{"compound": "pseudowollastonite-type YSiO2N", "space_group": "C2/c", "method": "an estimate of Ce³⁺'s light (r²SCAN+U ΔSCF and a learned potential's force constants)", "Ce(III) luminescence Stokes shift (est.) [eV]": 0.23, "estimated FWHM of each of the two Ce³⁺ emission bands at 300 K [meV]": 201}
{"compound": "C2AS (Ca2Al2SiO7)", "space_group": "P212121", "method": "an estimate of Ce³⁺'s light (r²SCAN+U ΔSCF and a learned potential's force constants)", "Ce(III) luminescence Stokes shift (est.) [eV]": 0.30, "estimated FWHM of each of the two Ce³⁺ emission bands at 300 K [meV]": 225}
{"compound": "Sr3LuB3O9", "space_group": "P63mc", "method": "an estimate of Ce³⁺'s light (r²SCAN+U ΔSCF and a learned potential's force constants)", "remark": "in a strongly distorted host", "Ce(III) luminescence Stokes shift (est.) [eV]": 0.48, "estimated FWHM of each of the two Ce³⁺ emission bands at 300 K [meV]": 294}
{"compound": "BaCaSiO4", "space_group": "Pnma", "method": "an estimate of Ce³⁺'s light (PBEsol ΔSCF and a learned potential's force constants)", "remark": "in a strongly distorted host", "Ce(III) luminescence Stokes shift (est.) [eV]": 0.32, "estimated FWHM of each of the two Ce³⁺ emission bands at 300 K [meV]": 226}
{"compound": "Sc3Gd2Rb5O10", "space_group": "Cmcm", "method": "an estimate of Ce³⁺'s light (r²SCAN+U ΔSCF and a learned potential's force constants)", "Ce(III) luminescence Stokes shift (est.) [eV]": 0.29, "estimated FWHM of each of the two Ce³⁺ emission bands at 300 K [meV]": 237}
{"compound": "tristrontium silicate (Sr3SiO5)", "space_group": "P4/ncc", "method": "an estimate of Ce³⁺'s light (r²SCAN+U ΔSCF and a learned potential's force constants)", "Ce(III) luminescence Stokes shift (est.) [eV]": 0.37, "estimated FWHM of each of the two Ce³⁺ emission bands at 300 K [meV]": 246}
{"compound": "GdNaRb2H6", "space_group": "Fm-3m", "method": "an estimate of Ce³⁺'s light (r²SCAN+U ΔSCF and a learned potential's force constants)", "Ce(III) luminescence Stokes shift (est.) [eV]": 0.22, "estimated FWHM of each of the two Ce³⁺ emission bands at 300 K [meV]": 303}
{"compound": "gadolinium pyrosilicate (Gd2Si2O7)", "space_group": "P21/c", "method": "an estimate of Ce³⁺'s light (r²SCAN+U ΔSCF and a learned potential's force constants)", "Ce(III) luminescence Stokes shift (est.) [eV]": 0.30, "estimated FWHM of each of the two Ce³⁺ emission bands at 300 K [meV]": 228}
{"compound": "Sc2GdK3O6", "space_group": "C2/m", "method": "an estimate of Ce³⁺'s light (PBEsol ΔSCF and a learned potential's force constants)", "Ce(III) luminescence Stokes shift (est.) [eV]": 0.21, "estimated FWHM of each of the two Ce³⁺ emission bands at 300 K [meV]": 203}
{"compound": "Ca3Li4Si2N6", "space_group": "C2/c", "method": "an estimate of Ce³⁺'s light (PBEsol ΔSCF and a learned potential's force constants)", "Ce(III) luminescence Stokes shift (est.) [eV]": 0.20, "estimated FWHM of each of the two Ce³⁺ emission bands at 300 K [meV]": 196}
{"compound": "LuBa2Si2O2S4F3", "space_group": "P4/mmm", "method": "an estimate of Ce³⁺'s light (PBEsol ΔSCF and a learned potential's force constants)", "Ce(III) luminescence Stokes shift (est.) [eV]": 0.22, "estimated FWHM of each of the two Ce³⁺ emission bands at 300 K [meV]": 189}
{"compound": "Ac2GdKO4I2", "space_group": "P4/mmm", "method": "an estimate of Ce³⁺'s light (PBEsol ΔSCF and a learned potential's force constants)", "Ce(III) luminescence Stokes shift (est.) [eV]": 0.63, "estimated FWHM of each of the two Ce³⁺ emission bands at 300 K [meV]": 340}
{"compound": "Y2Ca3Si3O12", "space_group": "I41/acd", "method": "an estimate of Ce³⁺'s light (r²SCAN+U ΔSCF and a learned potential's force constants)", "Ce(III) luminescence Stokes shift (est.) [eV]": 0.35, "estimated FWHM of each of the two Ce³⁺ emission bands at 300 K [meV]": 254}
{"compound": "witherite (BaCO3)", "space_group": "Pnma", "method": "an estimate of Ce³⁺'s light (r²SCAN+U ΔSCF and a learned potential's force constants)", "Ce(III) luminescence Stokes shift (est.) [eV]": 0.34, "estimated FWHM of each of the two Ce³⁺ emission bands at 300 K [meV]": 232}
{"compound": "YCaSiO3N", "space_group": "Pnma", "method": "an estimate of Ce³⁺'s light (PBEsol ΔSCF and a learned potential's force constants)", "Ce(III) luminescence Stokes shift (est.) [eV]": 0.38, "estimated FWHM of each of the two Ce³⁺ emission bands at 300 K [meV]": 259}
{"compound": "Y3Rb2BO4N2", "space_group": "P63/mmc", "method": "an estimate of Ce³⁺'s light (PBEsol ΔSCF and a learned potential's force constants)", "Ce(III) luminescence Stokes shift (est.) [eV]": 0.23, "estimated FWHM of each of the two Ce³⁺ emission bands at 300 K [meV]": 206}
{"compound": "AlCaLiN2", "space_group": "P-1", "method": "an estimate of Ce³⁺'s light (r²SCAN+U ΔSCF and a learned potential's force constants)", "Ce(III) luminescence Stokes shift (est.) [eV]": 0.21, "estimated FWHM of each of the two Ce³⁺ emission bands at 300 K [meV]": 198}
{"compound": "BeMgYPN4", "space_group": "I-4", "method": "an estimate of Ce³⁺'s light (PBEsol ΔSCF and a learned potential's force constants)", "Ce(III) luminescence Stokes shift (est.) [eV]": 0.16, "estimated FWHM of each of the two Ce³⁺ emission bands at 300 K [meV]": 170}